- SnCu, film with its surfaces parallel to the (10-10) planes, ca. 11 Å thick, outermost tin exchanged for aluminum: RPBE workfunction 4.00 eV
- WMo(001) surface (Imma, #74), 13.5 Å thick layer: r2SCAN workfunction 4.75 eV
- NiCu5(110) surface (P4/mmm, #123), 5.3 Å thick layer: rSCAN workfunction 4.82 eV
- Ru3Co4(100) surface (C2/m, #12), 4.1 Å thick layer: PBE workfunction 4.73 eV
- tetragonal CsO2 (I4/mmm), (001) surface, 14.3 Å film: PBE workfunction 3.77 eV
- WSi2, film with its surfaces parallel to the (001) planes, slab thickness of about 12 Å: PBE workfunction 4.48 eV
- 3R-MoSSe (R3m), sheet, 4 layers: PBE+D3(BJ) (remark: doubtful) workfunction 5.75 eV
- rock-salt TiN (Fm-3m), (110) surface, 4.5 Å film: rev-vdW-DF2 workfunction 3.53 eV [experiment: TiN (Fm-3m): work function = 3.74 eV (approximate value)]
- C49 TiSi2 (Cmcm), (001) surface, 12.5 Å film: rev-vdW-DF2 workfunction 4.72 eV [experiment: TiSi2 (Fddd): work function = 3.95 eV]
- SnS2, Br_S center in a sheet, 1 of 24 replaced: PBE workfunction 5.27 eV
- NiAs-type PtSn(11-20) surface (P63/mmc, #194), 6.2 Å thick layer: revPBE workfunction 4.44 eV
- Ni(001) surface, 3.5 Å thick layer: PBE workfunction 5.01 eV [experiment: work function = 5.22 eV ((001) face)]
- AlBNSb(11-20) surface (R3m, #160), 5.1 Å thick layer: PBEsol workfunction 4.41 eV
- ZrNiSi2 (Pmn21), (100) surface, 7.7 Å film: PBEsol workfunction 4.07 eV
- FeCo2Ni(110) surface (P4/mmm, #123), 5.2 Å thick layer: PBEsol workfunction 4.82 eV
- NbS2 (P63/mmc, #194), free-standing 2D crystal, 1 ML: PBE+D3(BJ) workfunction 6.07 eV
- CrAs, film with its surfaces parallel to the (010) planes, ca. 7 Å thick, outermost arsenic exchanged for antimony: PBE workfunction 4.78 eV
- NaZnSb (P4/nmm), (100) surface, 11.0 Å film: LDA workfunction 3.84 eV
- VO2, (001) film, about 7 Å thick: LDA workfunction 5.20 eV
- TiNbC2(11-20) surface (R-3m, #166), 9.3 Å thick layer: PBEsol workfunction 3.95 eV
- Fe3Si(110) surface (Fm-3m, #225), 4.0 Å thick layer: r2SCAN workfunction 4.59 eV
- Si3C2Ge(100) surface (Imm2, #44), 4.9 Å thick layer: r2SCAN workfunction 5.33 eV
- WGeSi, film with its surfaces parallel to the (110) planes, ca. 9 Å thick, outermost germanium exchanged for tantalum: PBE workfunction 4.52 eV
- C (R-3m), sheet, 1 layer: rev-vdW-DF2 workfunction 4.39 eV [experiment: C (graphene, P63/mmc): work function = 4.31 eV (monolayer, film, 300 K, scanning Kelvin probe microscopy with gold-calibrated tip)]